First-principles data

WC gives ordered AlSb0.5P0.5 in I-42d, No. 122 a theoretical E_g of 0.70 eV. HSE06 gives TiSe in P6_3/mmc, No. 194 a theoretical E_g of 0.00 eV. GW (G₀W₀@r2SCAN) gives ordered ZrSnS3.5Se0.5 in P3m1, No. 156 a theoretical E_g of 1.64 eV. LDA gives NiTa3 in Pm-3n, No. 223 a theoretical E_g of 0.00 eV. PBEsol predicts that PtNiCo2La2 in Imm2, No. 44 has a theoretical E_g of 0.00 eV. LDA predicts that L12 Co3Ti (+1.5% equibiaxial strain in (110)) has a theoretical E_g of 0.00 eV. HSE06 predicts that ordered Ga0.8Al0.2As0.6Sb0.4 in Imm2, No. 44 (P = 2 GPa) has a theoretical E_g of 1.14 eV. PBEsol gives Au2PBi in I-42d, No. 122 a theoretical E_g of 0.00 eV. mBEEF gives Nb6Ta2Ti in P-31m, No. 162 (fixed TiTa2Mo6 cell) a theoretical E_g of 0.00 eV. OFR2 gives Ni4Ru5 in I4/mmm, No. 139 a theoretical E_g of 0.00 eV. PBE0 gives ordered In0.75Al0.25P0.5Sb0.5 in Amm2, No. 38 (-2% [100] uniaxial strain) a theoretical E_g of 1.29 eV. HSE06 gives SnMg3Si2O8 in C2/m, No. 12 (-2% equibiaxial strain in (100)) a theoretical E_g of 3.10 eV. PBEsol+D3(BJ) predicts that SnCaO3 in R-3, No. 148 (-1.5% equibiaxial strain in (0001)) has a theoretical E_g of 3.28 eV. In the lab, unstrained SnCaO3 (R-3) shows a band gap of 4.4 eV (powder, optical absorption). HSE06 gives ordered Sr0.5Ca0.5SnO3 in P4/mmm, No. 123 a theoretical E_g of 3.28 eV. r2SCAN gives PbSiC2 in Pmm2, No. 25 a theoretical E_g of 0.00 eV. HSE06 gives In2O3 in C2/m, No. 12 (+3% equibiaxial strain in (001)) a theoretical E_g of 2.06 eV. When unstrained In2O3 (Ia-3) is measured, the band gap is 2.8 eV (indirect). HSE06 predicts that Ca3CdZn2N2As2 in Pm has a theoretical E_g of 0.80 eV. r2SCAN+SOC predicts that MoS2 in P-6m2, No. 187 has a theoretical E_g of 1.09 eV. vdW-DF3-opt2 gives Ru3V5 in P4/mmm, No. 123 (+1.5% equibiaxial strain in (001)) a theoretical E_g of 0.00 eV. HSE06+D3(BJ) predicts that GaAs5 in Cc, No. 9 (P = 6 GPa) has a theoretical E_g of 0.00 eV. PBEsol gives IrNa2F6 in P-31m, No. 162 (P = 7.5 GPa) a theoretical E_g of 0.00 eV. DD-r2SCANH predicts that C6H2Cl2O4 in P2_1/c, No. 14 (+1% equibiaxial strain in (001)) has a theoretical E_g of 3.40 eV. HSE06+D3 gives InGa7Se5S3 in P3m1 (-4.5% biaxial strain in the (0001) plane) a theoretical E_g of 2.38 eV. r2SCAN predicts that Ag5Pd4 in Immm, No. 71 (+1.5% equibiaxial strain in (100)) has a theoretical E_g of 0.00 eV.